{"formula": "La4GeAsTe2", "sg": "P2/m", "xc": "MACE-MPA-0 (machine-learned potential)", "volume [Å³/atom]": 32.4}
{"formula": "MgScNO", "sg": "Pbcm", "case": "at 1.5 GPa", "xc": "DD-r2SCANH", "computed smallest direct gap [eV]": 3.363}
{"formula": "PdAg2Cu3Sn6", "sg": "P3m1", "case": "ε_[0001] = +2%, uniaxial", "xc": "DFT-r2SCAN", "volume [Å³/atom]": 20.5}
{"formula": "CsCrTe2", "sg": "R3m", "xc": "WC", "volume [Å³/atom]": 31.0}
{"formula": "K2CdGeO4", "sg": "I-4", "xc": "DFT-r2SCAN", "remark": "doubtful", "hole mass (harmonic mean over directions) [m_e]": 5.117}
{"formula": "NbMo8", "sg": "I4/mmm", "case": "under biaxial strain of +1% in the (001) plane", "xc": "DFT-r2SCAN", "lattice constant a [Å]": 9.593, "lattice constant c [Å]": 3.146, "density [g/cm³]": 9.872, "mean distance to the nearest neighbour [Å]": 2.727, "shortest distance from Mo to its first shell of neighbours [Å]": 2.701, "longest distance from Mo to its first shell of neighbours [Å]": 2.781}
{"formula": "UPtGa5", "sg": "P4/mmm", "xc": "DFT-r2SCAN", "remark": "doubtful", "net magnetic moment [μB/atom]": 0.16}
{"formula": "magnesium metagermanate ilmenite", "case": "R-3 ordered phase, 25% dissimilar pairs", "xc": "DFT-r2SCAN", "volume [Å³/atom]": 9.7, "lab value": "MgGeO3 (R-3): volume 9.67 Å³/atom (diffraction)"}
{"formula": "La3Mn2N3P2", "sg": "I4/mmm", "xc": "MACE-MPA-0 (machine-learned potential)", "remark": "without LO-TO splitting", "highest zone-center phonon frequency [cm-1]": 624}
{"formula": "CaRhH6", "sg": "R-3m", "xc": "DFT-HSE06", "remark": "doubtful: it includes the strain energy of another functional's geometry", "formation energy [eV/atom]": -0.20}
{"formula": "BeZnHg3Te5", "sg": "Pm", "case": "under biaxial strain of -2% in the (001) plane", "xc": "DFT-HSE06", "longest distance from Hg to its first shell of neighbours [Å]": 2.807, "strain normal to the (001) plane [%]": 1.388}
{"formula": "Hg2Cd4S3Se3", "sg": "P3m1", "case": "at 1 GPa", "xc": "DFT-PBEsol", "volume [Å³/atom]": 26.2}
{"formula": "AgSO3", "sg": "P21/m", "xc": "evGW0@PBEsol", "computed band gap [eV]": 2.82}
{"formula": "PdNiInSn", "sg": "P4mm", "case": "ε_[001] = -3.6%, uniaxial", "xc": "HSE12s", "computed band gap [eV]": 0.00}
{"formula": "CrNi3Te4", "sg": "R3m", "case": "FM configuration", "xc": "AM05", "computed band gap [eV]": 0.00}
{"formula": "Rb2LiI3Br6", "sg": "C2/m", "xc": "DFT-HSE06", "mean electron effective mass [m_e]": 0.79}
{"formula": "V2GaC", "sg": "P63/mmc", "xc": "AM05", "formation energy [eV/atom]": -0.58}
{"formula": "Tl3WO3F3", "sg": "R3", "case": "at 2 GPa", "xc": "DFT-PBEsol", "mean electron effective mass [m_e]": 0.67}
{"formula": "Au4Pt3", "sg": "Imm2", "case": "same cell size and shape as Ru4Pt3", "xc": "DFT-r2SCAN", "density of states within about 0.2 eV of the Fermi level [states/eV per atom]": 0.596}
{"formula": "Zr2Ta3NbN2", "sg": "P4mm", "case": "under biaxial strain of +1.6% in the (001) plane", "xc": "PBEsol+SOC", "computed band gap [eV]": 0.00}
{"formula": "IrCu4Al5", "sg": "P4/mmm", "xc": "DFT-HSE06", "density of states within about 0.2 eV of the Fermi level [states/eV per atom]": 0.245}
{"formula": "Na2NiCrF7", "sg": "Imma", "case": "biaxially strained by -1.5% in the (001) plane, cell otherwise fixed", "xc": "SevenNet-l3i5+D3(BJ) (machine-learned potential)", "energy relative to the unstrained cell [meV/atom]": 3.243, "mean in-plane stress, positive in tension [GPa]": -2.853}
{"formula": "SrIn2CdCl6", "sg": "R3", "case": "same cell size and shape as CaIn2CdCl6", "xc": "DFT-PBEsol", "elastic constant C33 [GPa]": 22.37, "elastic constant C44 [GPa]": 6.70, "Poisson's ratio (Hill average)": 0.442, "longitudinal speed of sound in a polycrystal [km/s]": 2.924, "transverse speed of sound in a polycrystal [km/s]": 0.942, "elastic Debye temperature [K]": 105.3}
{"formula": "Pd6SiC2", "sg": "P-6", "case": "same cell size and shape as Ti6SiC2", "xc": "DFT-PBEsol", "computed band gap [eV]": 0.00}